{"formula": "LuBi2O4Cl", "sg": "P4/mmm, #123", "xc": "DFT (r2SCAN)", "atomic volume [Å³ per atom]": 16, "experiment": "volume = 16.18 Å³/atom (diffraction)"}
{"formula": "K2Zn5Sb4", "sg": "I-42m, #121", "xc": "DFT (r2SCAN)", "atomic volume [Å³ per atom]": 26}
{"formula": "Ra3Ba", "sg": "Pm-3m, #221", "xc": "DFT (r2SCAN)", "atomic volume [Å³ per atom]": 72}
{"formula": "CaScO2", "sg": "I41/amd, #141", "xc": "DFT (r2SCAN)", "atomic volume [Å³ per atom]": 12}
{"formula": "Al(N3)Cl2", "sg": "C2/m", "xc": "r2SCAN+rVV10", "atomic volume [Å³ per atom]": 17}
{"formula": "La2PI", "sg": "R-3m, #166", "xc": "r2SCAN+rVV10", "atomic volume [Å³ per atom]": 31}
{"formula": "Nb2ReRh", "sg": "Fm-3m, #225", "xc": "DFT (r2SCAN)", "atomic volume [Å³ per atom]": 16}
{"formula": "Ca2MgAl3", "sg": "R-3m, #166", "xc": "DFT (PBEsol)", "atomic volume [Å³ per atom]": 22}
{"formula": "Li2Zn2Mo3N6", "sg": "P3m1", "xc": "DFT (PBEsol)", "atomic volume [Å³ per atom]": 9}
{"formula": "KP8", "sg": "P1", "xc": "r2SCAN+rVV10", "atomic volume [Å³ per atom]": 26}
{"formula": "MgZnSn2O6", "sg": "R3, #146", "xc": "DFT (r2SCAN)", "atomic volume [Å³ per atom]": 11}
{"formula": "RbY2F7", "sg": "Cmmm, #65", "xc": "DFT (r2SCAN)", "atomic volume [Å³ per atom]": 17}